Computed values

According to vdW-DF3-opt2, ordered RhIn0.2Al0.8 (space group No. 123) has a density of states within about 0.2 eV of the Fermi energy of 0.282 states/eV per atom.
According to r2SCAN, the Hf2CN (110) surface (space group No. 129) (6.8 Å thin film) has a mean nearest-neighbor separation of 2.214 Å, a film thickness t from the outermost nuclear positions of 4.744 Å and a minimum nearest-neighbour distance of 2.153 Å.
According to PBEsol, Co2PdSi2 (space group No. 127) has a density of states within about 0.4 eV of the Fermi energy of 0.546 states/eV per atom.
At the PBEsol level, a P dopant on a N site in Ti4InBiN2 (space group No. 187) (on 1 of 8 sublattice sites) shows a density of states within about 0.4 eV of the Fermi energy of 0.659 states/eV per atom.
According to r2SCAN, CaAgAs (space group No. 189) has a mean atomic volume of 21.4 A^3/atom. In the lab, it shows a volume of 21.32 Å³/atom (diffraction).
According to r2SCAN, a neutral O self-interstitial in Na2ZnGeO4 (space group No. 7) (32 atoms/cell) has a largest displacement magnitude among host-lattice atoms of 0.635 Å.
At the DD-RSH-CAM level, a neutral Ag self-interstitial in Fr2AgAuCl6 (space group No. 139) (30 atoms/cell) shows a calculated largest gap near EF of 0.841 eV, a calculated electronic gap between occupied and empty levels of 0.131 eV, a total spin moment per cell of 1 μ_B and a largest atomic spin magnetic moment of 0.456 μ_B.
At the MACE-MPA-0 (machine-learned potential) level, Cu at a substitutional site in α-elemental tin (on 1 of 32 sublattice sites) shows a ΔE_sub of 0.70 eV.
According to r2SCAN, In4Ga3N7 (space group No. 119) has a heat of formation of -0.28 eV per atom.
According to r2SCAN, NiAg7Au4In4 (space group No. 215) has a R(589 nm) of 67.49 %, a k (589 nm) of 3.762 and a k (193 nm) of 1.438.
At the PET-OMat-S (machine-learned potential) level, an I dopant on a S site in PdBiS (space group No. 198) (on 1 of 8 sublattice sites) shows a ΔE_sub of 0.72 eV.
According to TM, a S dopant on a P site (site 1 of 3) in Al2B6N5P3 (space group No. 156) (x_S = 8.33%) (remark: doubtful) has a total spin moment per cell of 0.349 μ_B and a largest atomic spin magnetic moment of 0.005 μ_B.
At the GFN1-xTB (tight binding) level, GeSi4C2 (space group No. 8) shows a density of states within about 0.4 eV of the Fermi energy of 0.184 states/eV per atom.
According to HISS, Ti2In2N (space group No. 166) has a density of states within about 0.2 eV of the Fermi energy of 0.410 states/eV per atom.
At the HSE06 level, B5P2AsBiSb (space group No. 1) shows a mean Bi–neighbor distance (4 nearest neighbors) of 2.317 Å.
At the vdW-DF-C09 level, neutral Se on the Pd site (site 2 of 3) in Pd3AgSe6 (space group No. 146) (40 atoms/cell) shows a density of states within about 0.4 eV of the Fermi energy of 0.494 states/eV per atom.